Calculated properties

## hexagonal nickel tantalum silicide Ni2TaSi(10-16) surface (space group P6_3/mmc), no spin
DFT (PBEsol) results
specific surface energy: 2.88 J m-2

## tetragonal cesium iodide Cs2I (space group P4_2/mnm)
r2SCAN meta-GGA results
average volume per atom: 80.4 A^3/atom

## Sc2V2O7 (space group Fd-3m)
HSE06 hybrid DFT results
computed smallest valence-to-conduction band separation at the same k-point: 2.63 eV
volumetric mass density: 4.47 g cm⁻³
decomposition energy ΔE_d (compound minus competing phases): 61 meV/atom

## orthorhombic La-Hg-Ga compound LaHg2Ga3(010) surface (space group Cmcm)
r2SCAN meta-GGA results
specific surface energy: 0.52 J m-2

## Bi2TiO5 (space group P21)
r2SCAN meta-GGA results
computed band gap E_g: 2.04 eV

## rhombohedral indium gallium oxide InGaO3 (space group R3m)
r2SCAN meta-GGA results
average volume per atom: 11.5 A^3/atom
experiment: InGaO3 (P63/mmc): volume = 11.42 Å³/atom (diffraction)

## orthorhombic barium silver scandium telluride BaAgScTe3 (space group Cmcm)
r²SCAN+rVV10 results
average volume per atom: 30.3 A^3/atom

## trigonal Mg9Sb2AsN3 (space group P-3m1)
HSE06 hybrid DFT results
computed smallest valence-to-conduction band separation at the same k-point: 1.78 eV

## calcite-type scandium orthoborate
DFT (PBEsol) results
formation energy from the elements: -3.09 eV atom⁻¹

## tetragonal MgGa2GeN4 (space group I-42m)
r2SCAN meta-GGA results
formation energy from the elements: -0.66 eV atom⁻¹

## monoclinic Ag2Te2S(001) surface (space group C2/m)
RPBE results
remark: relaxed again to a c axis 28% longer than its try's
H adsorption energy (RPBE): 0.11 eV
Cl adsorption energy (RPBE): 0.34 eV
ΔE_H* − ΔE_Cl* (RPBE): -0.23 eV

## tetragonal Ti-Nb-Tc compound Ti3NbTc4(116) surface (space group I4/mmm)
r2SCAN meta-GGA results
workfunction: 4.16 eV

## hexagonal plumbous oxide (space group P6_3mc)
r2SCAN meta-GGA results
magnetic moment per atom: 0.00 μB/atom

## cubic ruthenium germanide RuGe (space group Pm-3m)
r2SCAN meta-GGA results
average volume per atom: 13.6 A^3/atom

## CaY14HfON15 (space group P4mm)
r²SCAN+rVV10 results
shear modulus: 128 GPa
Young's modulus E: 308 GPa

## NdCuZn (space group Pnma), (101) surface
r2SCAN meta-GGA results
adsorption energy of the undissociated N2 molecule with the r²SCAN meta-GGA: -0.78 eV